Computed values

| Crystal | Space group | Method | Volume [Å³ per atom] | experimental value |
|---|---|---|---|---|
| 3R-tungsten disulfide | R3m, no. 160 | LDA | 16.8 | volume = 17.74 Å³/atom (diffraction) |
| Ti$_{2}$V$_{2}$NiZn | I$\bar{4}$m2, no. 119 | HSE06 | 14.0 | - |
| Hg$_{3}$ZnS$_{3}$Te | R3m, no. 160 | optPBE-vdW | 27.8 | - |
| ScRu$_{2}$P$_{2}$ | I4/mmm, no. 139 | PET-MAD-S 1.6 (machine-learned potential) | 14.6 | - |